Computed values

Calculations on a sheet of In2Sb2STe5 with r2SCAN+D3(BJ) yield a calculated min. direct gap of 0.934 eV.
With HSE06@PBE, we obtain for Rb2FBr in P4/mbm a calculated min. direct gap of 4.679 eV.
Calculations on GeBiSbSe4 in R3m (lattice parameters set to SnBiSbSe4 values) with rev-vdW-DF2 yield a calculated min. direct gap of 0.368 eV.
Calculations on HgMg2S2Se in P3m1 with HSE06 yield a calculated min. direct gap of 2.037 eV.
In the lab, Al2O3 (α, R-3c) at ambient pressure shows a band gap of 8.7 eV (single crystal). Calculations on theta-Al2O3 (external pressure of 10 GPa) with optB88-vdW yield a calculated min. direct gap of 5.462 eV.
With HSE06, we obtain for TaVO5 in P21/m a calculated min. direct gap of 3.222 eV.
Calculations on SrAgSF in P4/nmm with HSE06@PBE yield a calculated min. direct gap of 2.391 eV.
Measurements on LiO (P63/mmc) find an optical gap of 3.0 eV (powder, 295 K, UV/Vis diffuse reflectance). Calculations on hexagonal LiO with GLLB-SC yield a calculated min. direct gap of 4.205 eV.
Calculations on ordered Ti0.5Hf0.5O2 in Cmmm (biaxial ε_∥ = -0.8%, (001) plane) with HSE06 yield a calculated min. direct gap of 3.921 eV.
With GW (G0W0 from PBE), we obtain for tetragonal GeS2 in I-42d a calculated min. direct gap of 3.716 eV.
Calculations on ZrGeO4 in Cmmm with PBE+U yield a calculated min. direct gap of 1.334 eV.
With HSE06, we obtain for CdSn2SSe2 in P3m1 (lattice parameters set to PbSn2SSe2 values) a calculated min. direct gap of 0.638 eV.
Calculations on Sc3LaO6 in R3 (lattice parameters set to Sc3InO6 values) with PBE yield a calculated min. direct gap of 4.322 eV.
With PBE+D3, we obtain for NaBiF2I2 in P4mm a calculated min. direct gap of 1.369 eV.
Calculations on InGaAl2Sb4 in Pm with PBE0@PBE yield a calculated min. direct gap of 1.497 eV.
Experiment gives unstrained Si3N4 (P31c) an optical gap of 5.6 eV (powder, diffuse reflectance edge). With HSE06@PBE, we obtain for α-Si3N4 (-3% [1-100] uniaxial strain) a calculated min. direct gap of 6.310 eV.
With LDA, we obtain for CuInO2 in P63/mmc (lattice parameters set to CuGaO2 values) a calculated min. direct gap of 1.512 eV.
Measurements on ZnS (P63mc) find a band gap of 3.85 eV (4H). With HSE06, we obtain for 4H-ZnS (initial space group P63mc) a calculated min. direct gap of 3.270 eV.
Calculations on a two-dimensional structure of PtTe2 with PBE0@PBE yield a calculated min. direct gap of 1.944 eV.
With HSE06@PBE, we obtain for Zn2SnSiO6 in R3 a calculated min. direct gap of 4.006 eV.
Calculations on TaNbO5 in Cmcm with PBEsol yield a calculated min. direct gap of 1.299 eV.
With r2SCAN+D4, we obtain for InGaPAs in P3m1 (biaxial ε_∥ = +1%, (11-20) plane) a calculated min. direct gap of 0.617 eV.
With GW (G0W0 from PBEsol), we obtain for ordered Mg0.5Cd0.5Te in P3m1 a calculated min. direct gap of 2.185 eV.
Calculations on LaSb5O12 in R-3m (+2.4% biaxial strain in the (0001) plane, other dimensions held) with PBEsol yield a calculated min. direct gap of 3.021 eV.